First-principles data

formula & space group & case & functional & remark & result & measured \\
\hline
SiS2-type beryllium dichloride & - & - & r2SCAN+rVV10 & - & per-axis rms displacement of Be atoms from equilibrium at 0 K 0.075 Å; per-axis rms displacement of Cl atoms from equilibrium at 0 K 0.065 Å & - \\
GdCrO3 & Pnma & - & r2SCAN+U & - & Gd-projected mean phonon frequency 134 cm^-1; Cr-projected mean phonon frequency 326 cm^-1; O-projected mean phonon frequency 439 cm^-1 & - \\
MnGa$_{2}$SeS$_{3}$ & P1, no. 1 & - & r2SCAN and HSE06 & signs depend on the cell's orientation & piezoelectric stress coefficient e$_{21}$ -0.01 C/m²; piezoelectric stress coefficient e$_{22}$ -0.02 C/m²; piezoelectric stress coefficient e$_{23}$ -0.01 C/m²; piezoelectric stress coefficient e$_{24}$ 0.00 C/m²; piezoelectric stress coefficient e$_{25}$ 0.08 C/m²; piezoelectric stress coefficient e$_{26}$ -0.01 C/m² & - \\
ZnIn$_{2}$Se$_{2}$S$_{2}$ & C2, no. 5 & T/K = 600 & r2SCAN+rVV10 & - & phonon frequency at which cumulative κ$_{lat}$ reaches 50% of the total 34 cm^-1; phonon frequency at which cumulative κ$_{lat}$ reaches 90% of the total 70 cm^-1 & - \\
NbBO4 & I41/amd & electrons & HSE06 + spin-orbit coupling & - & maximum S²σ/τ at 300 K 19 ×10¹⁰ W/(m K² s); maximum S²σ/τ at 600 K 34 ×10¹⁰ W/(m K² s); maximum S²σ/τ at 900 K 40 ×10¹⁰ W/(m K² s) & - \\
pyrochlore Tl$_{2}$Pt$_{2}$O$_{7}$ & - & - & r2SCAN & - & mean Tl on-site force constant 179 N/m; mean Pt on-site force constant 680 N/m; mean O on-site force constant 240 N/m & - \\
SnS$_{2}$ (tin(IV) sulfide) & R-3m, no. 166 & - & r2SCAN+rVV10 & without LO-TO splitting & highest optical phonon frequency at Γ 362 cm^-1 & SnS2 (P-3m1): highest zone-centre phonon 339 cm⁻¹ (single crystal, room-temperature far-infrared reflectivity) \\
MgCd3Te4 & P-43m & electrons & PBEsol on HSE06 bands + spin-orbit coupling & - & total density-of-states effective mass at 300 K 0.13 m_0; effective DOS N$_{eff}$ (T = 300 K) 0.11 ×10¹⁹ per cm³; model-predicted Seebeck coefficient α at a doping level of 1e18 cm⁻³ and T = 300 K -220 μV K⁻¹; modeled maximum power factor at 300 K 7.2 μW/(cm K²); high-frequency relative permittivity 6.50; low-frequency dielectric constant ε(0) 9.3 & - \\
Ti$_{2}$Pd$_{2}$InSb & I-42d, no. 122 & T/K = 600 & r2SCAN & - & phonon frequency at which cumulative κ$_{lat}$ reaches 50% of the total 51 cm^-1; phonon frequency at which cumulative κ$_{lat}$ reaches 90% of the total 106 cm^-1 & - \\
Ba$_{2}$Mn$_{2}$Bi$_{2}$O & P6$_{3}$/mmc, no. 194 & T/K = 600 & r2SCAN+rVV10 & - & lattice thermal conductivity along the a axis 1.7 W/m-K; LTC along the b-axis 1.7 W/m-K; κ$_{lat}$ (c axis) 1.5 W/m-K & - \\
Be$_{2}$Si$_{2}$AsP$_{3}$ & C2, no. 5 & - & HSE06 + spin-orbit coupling & - & S (undoped, highest-σ direction, 900 K) -90 μV K⁻¹; undoped Seebeck coefficient along the second-best conducting direction at 900 K 25 μV K⁻¹; thermoelectric power of the undoped crystal along its least conducting principal axis at 900 K -2 μV K⁻¹ & - \\
Sr$_{4}$RuO$_{6}$ & R-3c, no. 167 & T/K = 600 & r2SCAN & - & lattice thermal conductivity along the a axis within a single 100 nm grain 1.9 W/m-K; intragrain lattice thermal conductivity along b for a grain size of 100 nm 1.9 W/m-K; c-axis κ$_{ph}$ within one 100 nm crystallite 2.4 W/m-K & - \\